PET-OMat-S (machine-learned potential) run on Cs2LiBiCl6 (space group No. 225) finished: heat of formation = -1.78 eV/atom
MACE-MPA-0 (machine-learned potential) run on SrGdAu2Ga2 (space group No. 164) finished: lowest ω_opt(Γ) (< 0 if imaginary) = 57.05 cm-1
HSE06 hybrid DFT run on CaWS4 (space group No. 88) finished: computed energy band gap = 1.66 eV
HSE06 hybrid DFT run on β-Sn (space group I41/amd), -0.5% uniaxial strain along [001] finished: average volume per atom = 27.3 Å³/atom [measured: unstrained Sn (I41/amd): volume 27.05 Å³/atom (diffraction)]
r2SCAN+rVV10 run on FeRhCoSi (space group F-43m) finished: average volume per atom = 12.1 Å³/atom
optB88-vdW run on MoPdGe (space group P-62m) (remark: doubtful: it includes the strain energy of another functional's geometry) finished: heat of formation = 0.04 eV/atom
CHGNet 0.3.0 (machine-learned potential) run on MnAlF5 (space group No. 71), +2.4% biaxial (100) strain at constant perpendicular cell length (remark: without LO-TO splitting) finished: maximum zone-center phonon frequency (no LO-TO splitting) = 561 cm-1
vdW-DF2 run on CdSiAs2 (space group No. 115) finished: compression modulus = 44 GPa
HSE06 hybrid DFT run on InGa2AlSb3As (space group Amm2) finished: average volume per atom = 28.9 Å³/atom
HSE06 hybrid DFT run on TaN (space group No. 63) finished: computed energy band gap = 0.00 eV [measured: TaN (ε, hexagonal, P-62m): band gap 0 eV (a metal, no gap)]
r2SCAN meta-GGA run on TaMo5 (space group No. 65), at 10 GPa finished: average volume per atom = 15.4 Å³/atom
MACE-MPA-0 (machine-learned potential) run on Ag2HgPbS2TeSe (space group P1) finished: arithmetic mean of the Voigt and Reuss shear moduli = 7.48 GPa, VRH Young's modulus = 21.12 GPa, isotropic Poisson ratio (VRH) = 0.413, longitudinal wave velocity of the polycrystalline aggregate = 2.816 km/s, transverse wave speed c_T in a polycrystalline solid = 1.087 km/s, Debye temperature from elastic wave velocities = 119.0 K
GGA-PBEsol run on Mg2RuIn (space group Imm2) finished: average volume per atom = 17.3 Å³/atom
PET-MAD-S 1.6 (machine-learned potential) run on ZrS2 (space group No. 61) (remark: without LO-TO splitting) finished: maximum zone-center phonon frequency (no LO-TO splitting) = 396 cm-1 [measured: ZrS2 (1T trigonal, P-3m1): highest zone-centre phonon 334 cm⁻¹ (300 K, micro-Raman spectroscopy)]
PET-OMAD-S (machine-learned potential) run on Mo3AlGa2Sb3 (space group No. 42), -2.4% biaxial (100) strain at constant perpendicular cell length (remark: without LO-TO splitting) finished: maximum zone-center phonon frequency (no LO-TO splitting) = 353 cm-1
r2SCAN+SOC run on Cu2HgSiSe4 (space group No. 121) (remark: doubtful: it includes the strain energy of another functional's geometry) finished: heat of formation = -0.36 eV/atom
r2SCAN+rVV10 run on In4BAs5 (space group No. 160), lattice parameters set to Ga4BAs5 values finished: computed energy band gap = 0.00 eV
GGA-PBEsol run on CsCl-type RhIn, -3% biaxial (001) strain at constant perpendicular cell length (remark: without LO-TO splitting) finished: maximum zone-center phonon frequency (no LO-TO splitting) = 212 cm-1
Tersoff (force field) run on GeSi2 (space group No. 119), -1% (001) biaxial strain finished: total energy per atom referenced to zero strain = 1.967 meV per atom, mean in-plane normal stress in the tension-positive convention = -1.523 GPa
r2SCAN meta-GGA run on Ta2W4Mo (space group No. 166) finished: room-temperature resistivity = 5.1 μΩ-cm
DFT-LDA run on In3BP3As (space group Amm2) finished: average volume per atom = 21.7 Å³/atom
HSE06 hybrid DFT run on Ba4CaSe5 (space group R-3m) finished: heat of formation = -2.25 eV/atom
SCAN+rVV10 run on TiMoS3Te (space group No. 156), at 4 GPa finished: average volume per atom = 18.7 Å³/atom
HISS run on ZrPtGa2 (space group No. 63) finished: computed energy band gap = 0.00 eV
PET-MAD-S 1.6 (machine-learned potential) run on MgZnTe2 (space group No. 115), uniaxial strain ε = -2.4% along [001] finished: average volume per atom = 30.8 Å³/atom
mBEEF run on Ca2Rh3As (space group No. 166) finished: heat of formation = -0.72 eV/atom
r2SCAN meta-GGA run on HfCuZn (space group No. 187) finished: average volume per atom = 15.7 Å³/atom
PET-OMAD-S (machine-learned potential) run on AgPtCu4 (space group F-43m) finished: arithmetic mean of the Voigt and Reuss shear moduli = 57.19 GPa, VRH Young's modulus = 154.2 GPa, stiffness matrix element C11 = 225.0 GPa, stiffness matrix element C12 = 140.7 GPa, stiffness matrix element C44 = 70.17 GPa, isotropic Poisson ratio (VRH) = 0.348
RS-DDH run on CaV2O6 (space group No. 12), -4.5% biaxial (001) strain at constant perpendicular cell length finished: computed lowest direct band-gap energy E_dir = 5.385 eV
HSE06 hybrid DFT run on TaNbSi (space group No. 69) finished: Debye temperature from elastic wave velocities = 427.6 K
r2SCAN+D3(BJ) run on Sr2SCl2 (space group No. 164) (remark: doubtful: it relaxed to a cell whose proportions differ from the given one's by over 8%) finished: average volume per atom = 28.3 Å³/atom
GFN1-xTB (tight binding) run on Ga2Al4PNAs4 (space group No. 8) finished: lowest ω_opt(Γ) (< 0 if imaginary) = 54.44 cm-1